DFT results

CaICl3 [P2/m] by HSE06, on the structure from r2SCAN+rVV10 -> optical dielectric constant ε∞ calculated with HSE06 3.16
Cs2CaZnF6 [Fm-3m] by HSE06, on the structure from r2SCAN -> optical dielectric constant ε∞ calculated with HSE06 2.35
β-SnS [Cmcm] by HSE06, on the structure from r2SCAN+rVV10 -> optical dielectric constant ε∞ calculated with HSE06 15.38 [lab value: SnS (Pnma): electronic permittivity = 14 (single crystal, along c, 300 K, oscillator fit to polarised far-infrared reflectivity)]
TlClO2 [Cmcm] by HSE06, on the structure from r2SCAN -> optical dielectric constant ε∞ calculated with HSE06 3.54
RbLuF4 [Cmcm] by HSE06, on the structure from r2SCAN -> optical dielectric constant ε∞ calculated with HSE06 1.91
BeC4O4 [I-4] by HSE06, on the structure from r2SCAN -> optical dielectric constant ε∞ calculated with HSE06 3.08
NaAuSe [Cmme] by HSE06, on the structure from r2SCAN+rVV10 -> optical dielectric constant ε∞ calculated with HSE06 5.08
TlReO4 [Cmc2_1] by HSE06, on the structure from r2SCAN -> optical dielectric constant ε∞ calculated with HSE06 3.20
LiBeAs [P4/nmm] by HSE06, on the structure from r2SCAN -> optical dielectric constant ε∞ calculated with HSE06 8.15
HgGaF4 [P-1] by HSE06, on the structure from r2SCAN -> optical dielectric constant ε∞ calculated with HSE06 2.63
Ba(ClO2)2 [C2] by HSE06, on the structure from r2SCAN -> optical dielectric constant ε∞ calculated with HSE06 2.70
CaLaO(BO3) [Pmm2] by HSE06, on the structure from r2SCAN -> optical dielectric constant ε∞ calculated with HSE06 3.17
RbCl5 [P6_3/mmc] by HSE06, on the structure from r2SCAN+rVV10 -> optical dielectric constant ε∞ calculated with HSE06 3.67
KCuSe [P6_3/mmc] by HSE06, on the structure from r2SCAN+rVV10 -> optical dielectric constant ε∞ calculated with HSE06 5.25
TlPaO3 [Pm-3m] by HSE06, on the structure from r2SCAN -> optical dielectric constant ε∞ calculated with HSE06 5.13
LiNbRhAl [F-43m] by HSE06, on the structure from r2SCAN -> optical dielectric constant ε∞ calculated with HSE06 22.64